Computed values

orthorhombic InGa2As2Sb (space group Imm2) was studied in GGA-PBEsol (remark: without LO-TO splitting), where its highest phonon wavenumber at q = 0 (without LO–TO splitting) equals 255 cm⁻¹.
cubic MgZn4O8 (space group F-43m) was studied in MACE-MPA-0 (machine-learned potential) (remark: without LO-TO splitting), where its highest phonon wavenumber at q = 0 (without LO–TO splitting) equals 513 cm⁻¹.
Within GGA-PBEsol, wurtzite InN (space group P63mc) (biaxially strained by +1% in the (10-10) plane) (remark: without LO-TO splitting) is found to have a highest phonon wavenumber at q = 0 (without LO–TO splitting) of 552 cm⁻¹. As measured, InN (F-43m) has a highest zone-centre phonon of 457 cm⁻¹ (film, Raman scattering).
Within SevenNet-l3i5 (machine-learned potential), rhombohedral Y2ScAlO6 (space group R-3) (remark: without LO-TO splitting) is found to have a highest phonon wavenumber at q = 0 (without LO–TO splitting) of 688 cm⁻¹.
Within SevenNet-l3i5 (machine-learned potential), cubic Cu4NH (space group P-43m) (remark: without LO-TO splitting) is found to have a highest phonon wavenumber at q = 0 (without LO–TO splitting) of 1166 cm⁻¹.
Hg3ZnTe4 (space group P-4m2) was studied in AM05 (remark: without LO-TO splitting), where its highest phonon wavenumber at q = 0 (without LO–TO splitting) equals 173 cm⁻¹.
Within SevenNet-l3i5 (machine-learned potential), trigonal TiSiC2 (space group P3m1) (remark: without LO-TO splitting) is found to have a highest phonon wavenumber at q = 0 (without LO–TO splitting) of 766 cm⁻¹.
Within GGA-PBE, monoclinic Ge3Sn (space group C2/m) (remark: without LO-TO splitting) is found to have a highest phonon wavenumber at q = 0 (without LO–TO splitting) of 254 cm⁻¹.
β-Si3N4 (space group P63/m) was studied in CHGNet 0.3.0 (machine-learned potential) (remark: without LO-TO splitting), where its highest phonon wavenumber at q = 0 (without LO–TO splitting) equals 939 cm⁻¹. In the lab, Si3N4 (P63/m) shows a highest zone-centre phonon of 1047 cm⁻¹ (Raman).
ferroelectric LiTaO3 (space group R3c) was studied in GGA-PBE (remark: without LO-TO splitting), where its highest phonon wavenumber at q = 0 (without LO–TO splitting) equals 883 cm⁻¹.
orthorhombic MgSiN2 (space group Pna21) (+1.2% uniaxial strain along [010]) was studied in GGA-PBEsol (remark: without LO-TO splitting), where its highest phonon wavenumber at q = 0 (without LO–TO splitting) equals 944 cm⁻¹. As measured, unstrained MgSiN2 (wurtzite-derived orthorhombic, Pna21) has a highest zone-centre phonon of 1026 cm⁻¹ (powder, Raman).
Within PBE+D3(BJ), trigonal GaAlP2 (space group P3m1) (2 GPa) (remark: without LO-TO splitting) is found to have a highest phonon wavenumber at q = 0 (without LO–TO splitting) of 458 cm⁻¹.
Within GGA-PBEsol, cubic SrBaHf2O6 (space group Fm-3m) (remark: without LO-TO splitting) is found to have a highest phonon wavenumber at q = 0 (without LO–TO splitting) of 846 cm⁻¹.
Within SevenNet-0 (machine-learned potential), Sr2FeTaO6 (space group P4/mmm) (remark: without LO-TO splitting) is found to have a highest phonon wavenumber at q = 0 (without LO–TO splitting) of 712 cm⁻¹.
wurtzite GaAs (space group P63mc) (uniaxial [0001] strain of +0.75%) was studied in PW91 (remark: without LO-TO splitting), where its highest phonon wavenumber at q = 0 (without LO–TO splitting) equals 253 cm⁻¹. Measurements on GaAs (P63mc) find a highest zone-centre phonon of 267 cm⁻¹ (nanostructure, Raman scattering at room temperature).
orthorhombic FeSeS (space group Pmn21) (biaxially strained by +1.2% in the (100) plane) was studied in GGA-PBEsol (remark: without LO-TO splitting), where its highest phonon wavenumber at q = 0 (without LO–TO splitting) equals 397 cm⁻¹.